We ran PBEsol on CuMnSe3Sr in Cmcm and found that its volume is 20.6 A^3/atom. When Ag4Pt4Sc3Y in Cm is calculated with HSE06, the volume is 18.7 A^3/atom. We ran WC on Cu4Ni5 in I4/mmm and found that its calculated band gap Eg is 0.00 eV. When CrP8Ti in C2 is calculated with PBEsol, the electronic density of states near the Fermi level (within about 0.4 eV) is 0.402 states/eV per atom, the spin polarization near the Fermi level is -7.62 %, the maximum local spin moment is 0.300 μ_B and the mixing energy relative to CrP4 and TiP4 in the C2/c structure is 12.32 meV/atom. When the (110) surface of FePt4Pd4 in I4/mmm (11.6 Å film) is calculated with vdW-DF-cx, the electronic density of states near the Fermi level (within about 0.2 eV) is 1.130 states/eV per atom, the spin polarization near the Fermi level is -6.52 % and the maximum local spin moment is 3.243 μ_B. We ran optPBE-vdW on Bi on the Si site (site 2 of 2) in Ru5Si4Ti in P4/mmm (1 out of 16) (remark: doubtful: it includes the strain energy of another functional's geometry) and found that its substitution energy E_sub is 3.92 eV. We ran PBEsol on Hf on the Zr site (site 1 of 2) in GaIr2NiZn2Zr3 in Cm (1 out of 9) and found that its substitution energy E_sub is 0.02 eV. We ran HSE12s on neutral antisite In on the Pd sublattice in InPd2RhSc4 in R-3m (supercell of 32 atoms) and found that its electronic density of states near the Fermi level (within about 0.4 eV) is 0.460 states/eV per atom. We ran HSE06 on As on the Se site in CuGePSe in R3m (1 out of 13) (remark: doubtful: it includes the strain energy of another functional's geometry) and found that its substitution energy E_sub is 1.37 eV. When the (010) surface of ZrNbNiP in P21/m (7.1 Å film) is calculated with PBEsol, the specific surface energy is 2.52 J/m². We ran AM05 on Pb on the In site in InMnPd6 in P4/mmm (1 out of 4) (remark: doubtful: it includes the strain energy of another functional's geometry) and found that its substitution energy E_sub is 0.65 eV. When Ti substituting for In in a sheet of InCl3 (1 in 8) is calculated with r²SCAN, the a-axis lattice constant is 6.453 Å, the height difference Δz between the highest and lowest atoms is 2.903 Å, the average distance from the dopant site to its 6 nearest neighbors is 2.436 Å and the relative change in area per atom is -0.429 %. When the AgS2Y (100) surface in P2/m (t_film = 6.5 Å) is calculated with r²SCAN, the CBM depth below vacuum is 2.78 eV. When neutral antisite Bi on the Ge sublattice in Bi2GeTeY4 in P2/m (supercell of 32 atoms) is calculated with r²SCAN, the electronic density of states near the Fermi level (within about 0.4 eV) is 0.180 states/eV per atom. We ran r²SCAN on the HgNa2Se4Sn (100) surface in I-4 (t_film = 16.8 Å) and found that its calculated band gap Eg is 1.61 eV. We ran LDA on a neutral Cs interstitial in As3Cs2 in Fmmm (supercell of 30 atoms) and found that its calculated width of the largest electronic gap close to EF is 0.523 eV and its calculated E_LUMO − E_HOMO is 0.000 eV. When AlAs3Ga7N5 in P3m1 is calculated with SOGGA, the electronic density of states near the Fermi level (within about 0.4 eV) is 0.089 states/eV per atom. When neutral antisite Zn on the La sublattice in AgGe3La2Zn4 in P-4m2 (30-site supercell, all Δμ = 0 relative to the elemental phases) is calculated with PET-MAD-S 1.6 (machine-learned potential), the formation energy E_f is 3.47 eV. When the BiOsSe (010) surface in P2_1/c (t_film = 12.8 Å) is calculated with TPSS, the CBM depth below vacuum is 4.31 eV. We ran optB88-vdW on a neutral Ag-on-Au antisite (13-fold site) in Au4Ag3Al in P4/mmm (32-atom cell) and found that its electronic density of states near the Fermi level (within about 0.4 eV) is 0.272 states/eV per atom. When the BiNbO4 (101) surface in I4_1/a (t_film = 9.6 Å) is calculated with HSE06, the calculated band gap Eg is 4.37 eV. Experimentally, BiNbO4 (Pnna) has an optical gap of 3.08 eV (at an unstated temperature, by diffuse reflectance, on a polycrystal). We ran HSE12s on the Br6CrCs2Li (11-20) surface in P-3m1 (t_film = 11.2 Å) and found that its maximum local spin moment is 3.108 μ_B. When Ga on the Sb site in Ge2Pd6Sb in P31m (1 out of 6) is calculated with r²SCAN (remark: doubtful), the substitution energy E_sub is -1.06 eV. We ran SCAN on Au2GeO3 in Cc and found that its calculated band gap Eg is 0.60 eV.